Computed values

MgLa2CoO6 (R-3)
functional: r²SCAN
remark: doubtful
computed widest gap in the density of states around EF: 0.740 eV
computed ε(lowest unoccupied) − ε(highest occupied): 0.739 eV

GeSe (Cm), neutral vacant Ge site (Va_Ge) (3-fold site), 30 atoms/cell
functional: HSE06
computed widest gap in the density of states around EF: 0.628 eV
computed ε(lowest unoccupied) − ε(highest occupied): 0.504 eV
lab value: undoped GeSe (orthorhombic, Pnma): band gap = 1.14 eV (single crystal)

rocksalt AlN
functional: LDA
computed widest gap in the density of states around EF: 4.526 eV
computed ε(lowest unoccupied) − ε(highest occupied): 4.526 eV
lab value: AlN (P63mc): band gap = 6.02 eV

ZnInF5 (C2/c), neutral vacant F site (Va_F) (site 3 of 3), 28 atoms/cell
functional: HSE06
computed widest gap in the density of states around EF: 3.385 eV
computed ε(lowest unoccupied) − ε(highest occupied): 1.042 eV
net spin magnetization integrated over the cell: 1 μB
largest local spin magnetic moment μ_spin: 0.185 μB

MgZn5S5Se (R3m), neutral S on the Se site (S_Se), 48 atoms/cell
functional: PBEsol
computed widest gap in the density of states around EF: 1.710 eV
computed ε(lowest unoccupied) − ε(highest occupied): 1.710 eV

Li2Cu2TiS4 (I-42m), neutral vacant S site (Va_S), 36 atoms/cell
functional: DD-RSH-CAM
computed widest gap in the density of states around EF: 2.829 eV
computed ε(lowest unoccupied) − ε(highest occupied): 2.829 eV

CdHg2S3 (Cmc21), In substituting for Hg, 1 in 12
functional: HSE06
computed widest gap in the density of states around EF: 0.933 eV
computed ε(lowest unoccupied) − ε(highest occupied): 0.000 eV

Ag2InAsTe4 (I-4)
functional: RS-DDH
computed widest gap in the density of states around EF: 1.023 eV
computed ε(lowest unoccupied) − ε(highest occupied): 1.023 eV

Sr8AuAs5 (I-4), La-on-Sr substitution (La_Sr) (site 2 of 2), site fraction 1/16
functional: r2SCAN0
remark: doubtful
computed widest gap in the density of states around EF: 1.048 eV

ilmenite-type ZnSiO3, Ge-on-Si substitution (Ge_Si), 7.14% Ge-doped
functional: HSE06
computed widest gap in the density of states around EF: 5.778 eV
computed ε(lowest unoccupied) − ε(highest occupied): 5.778 eV

P2S3 (Pmn21)
functional: HSE06+D3
computed widest gap in the density of states around EF: 3.353 eV
computed ε(lowest unoccupied) − ε(highest occupied): 3.353 eV

LuCuO2 (R-3m), Zr-on-Lu substitution (Zr_Lu), site fraction 1/7
functional: HSE06
computed widest gap in the density of states around EF: 2.845 eV
computed ε(lowest unoccupied) − ε(highest occupied): 0.687 eV
net spin magnetization integrated over the cell: 1 μB
largest local spin magnetic moment μ_spin: 0.363 μB

InAl3N3P (Pm), neutral Al vacancy (site 1 of 3), 32-atom cell
functional: M06-SX
computed widest gap in the density of states around EF: 0.498 eV
computed ε(lowest unoccupied) − ε(highest occupied): 0.378 eV
net spin magnetization integrated over the cell: 1.001 μB
largest local spin magnetic moment μ_spin: 0.574 μB

cubic KTaO3, Sr-on-K substitution (Sr_K), 12.5% Sr-doped
functional: r²SCAN
computed widest gap in the density of states around EF: 2.775 eV
computed ε(lowest unoccupied) − ε(highest occupied): 0.000 eV
lab value: KTaO3 (Pm-3m): band gap = 3.5 eV (n-type)

Pb3Bi2S6 (P-1)
functional: r²SCAN
computed widest gap in the density of states around EF: 0.878 eV
computed ε(lowest unoccupied) − ε(highest occupied): 0.878 eV

Rb2PdCl4F2 (C2/m), Cs-on-Rb substitution (Cs_Rb), site fraction 1/8
functional: HSE12
computed widest gap in the density of states around EF: 3.071 eV
computed ε(lowest unoccupied) − ε(highest occupied): 3.071 eV

SrGe2O5 (P-1), Sb-on-Ge substitution (Sb_Ge) (site 1 of 3), site fraction 1/8
functional: PBEsol
computed widest gap in the density of states around EF: 1.945 eV
computed ε(lowest unoccupied) − ε(highest occupied): 0.000 eV

ordered Mg0.25Zn0.75Se (P-43m)
functional: evGW@r2SCAN
computed widest gap in the density of states around EF: 3.072 eV
computed ε(lowest unoccupied) − ε(highest occupied): 3.072 eV

Cs4FeO3 (P-1), neutral O interstitial, 32-atom cell
functional: r2SCAN+rVV10
computed widest gap in the density of states around EF: 0.705 eV
computed ε(lowest unoccupied) − ε(highest occupied): 0.524 eV

CuBC4N4 (P-43m), Br-on-Cu substitution (Br_Cu), site fraction 1/4
functional: optB88-vdW
computed widest gap in the density of states around EF: 1.885 eV
computed ε(lowest unoccupied) − ε(highest occupied): 1.885 eV

CuAlTe2 (I-42d), Li-on-Cu substitution (Li_Cu), site fraction 1/8
functional: mBJ
computed widest gap in the density of states around EF: 1.929 eV
computed ε(lowest unoccupied) − ε(highest occupied): 1.929 eV
lab value: undoped CuAlTe2 (I-42d): band gap = 2.06 eV

SrPb2Ti3O9 (Pm), neutral Ti vacancy (site 2 of 3), 30-atom cell
functional: evGW0@r2SCAN
computed widest gap in the density of states around EF: 2.548 eV
computed ε(lowest unoccupied) − ε(highest occupied): 2.548 eV

Ga8P5As3 (P3m1), Al substituting for Ga (site 2 of 8), 1 in 24
functional: GW (G0W0 from r2SCAN)
computed widest gap in the density of states around EF: 1.733 eV
computed ε(lowest unoccupied) − ε(highest occupied): 1.733 eV

Ba2LaNbO6 (C2/m)
functional: r2SCAN+D3(BJ)-ATM
computed widest gap in the density of states around EF: 3.609 eV
computed ε(lowest unoccupied) − ε(highest occupied): 3.609 eV